With r2SCAN meta-GGA, we obtain for HfNbTi2Si4 [Pmmm] (at 2 GPa) a volume per atom of 15.3 Å^3/atom.
Calculations on Ni₂Zr₃CoSi₃ [P3m1, #156] (under biaxial strain of -1% in the (0001) plane) with PET-MAD-S 1.6 (machine-learned potential) yield a volume per atom of 16.5 Å^3/atom.
With PET-OMAD-S (machine-learned potential), we obtain for Cd₃Pd₃P₂ [Pm, #6] a volume per atom of 17.3 Å^3/atom.
With PET-MAD-S 1.6 (machine-learned potential), we obtain for WC-type NbN [P-6m2] (-4.5% biaxial strain in the (0001) plane) a volume per atom of 10.2 Å^3/atom. As measured, unstrained NbN (P-6m2) has a volume of 10.44 Å³/atom (diffraction).